First-principles data

H6 La1 O6 Y1 (space group P-6); WC; effective mass of electrons 0.54 m0
SrCdZnAs2 (space group P3m1); LDA (remark: doubtful: it includes the strain energy of another functional's geometry); heat of formation -0.61 eV atom⁻¹
Ag1 Bi1 P2 Se6 (space group R-3), nanosheet, 3 layers; PBE+D3(BJ) (remark: doubtful); electron affinity χ 4.27 eV
Al1 Ga1 In1 S1 Se2, nanosheet; PBE+D3(BJ) (remark: doubtful); ionization potential (IP) 5.79 eV
ε-InSe; LDA (remark: doubtful: it includes the strain energy of another functional's geometry); heat of formation -0.47 eV atom⁻¹; vs observed: InSe (phase not stated): formation enthalpy -28 kcal/mol, or -0.607 eV/atom (298 K)
Li1 O3 Ta1 (space group R-3c); PBE; heat of formation -2.69 eV atom⁻¹; vs observed: Li1 O3 Ta1 (hexagonal, R3c): formation enthalpy -1419.2 kJ/mol (298 K)
Ge4SnSiN8 (space group P1); HSE06@PBE; calculated largest energy gap near the Fermi level 2.711 eV; calculated E_LUMO − E_HOMO 2.711 eV
In (space group P63/mmc), (0001) surface, 5.4 Å film; PBEsol+SOC; vacuum work function 4.10 eV; vs observed: In (I4/mmm): work function 4.12 eV
alpha-SnSe (space group Pnma), nanosheet, 2 layers; RPBE+SOC; calculated smallest valence-to-conduction band gap at the same k-point 1.019 eV; vs observed: bulk SnSe (Pnma): smallest direct gap 1.3 eV (bulk)
Ge1 S2 Sb2 Te2 (space group R3m); rev-vdW-DF2; heat of formation -0.22 eV atom⁻¹
Co (space group Fm-3m), (110) surface, 5.0 Å film; PBE; net magnetic moment μ 1.72 Bohr magnetons per atom
AlBNSb (space group R3m), neutral B vacancy, 28-atom cell; PBE; density of states within about 0.4 eV of the Fermi energy 0.124 states/eV per atom
B2 Sc6 Sn1 Tl1 (space group Fm-3m); LDA; mean atomic volume 19.0 A^3/atom
Pd1 Pt1 Te2 (space group C2/m), (001) face, 20.3 Å film; PBE; vacuum work function 4.80 eV
Mo1 S2 Te2 W1 (space group Cm), nanosheet, 1 layer; PBE0@PBE (remark: doubtful); electron affinity χ 4.06 eV
Au1 In2 Sn2 (space group Fmm2); PBE; density of states within about 0.2 eV of the Fermi energy 0.442 states/eV per atom